Simulation summary

Cd3SeTe2 (Imm2), at 4 GPa
functional: DFT-PBEsol
mean atomic volume: 30 Å3/atom

CuAu-I-type MnPd
functional: DFT-PBE
mean atomic volume: 15 Å3/atom
experiment: volume 14.84 Å³/atom (diffraction)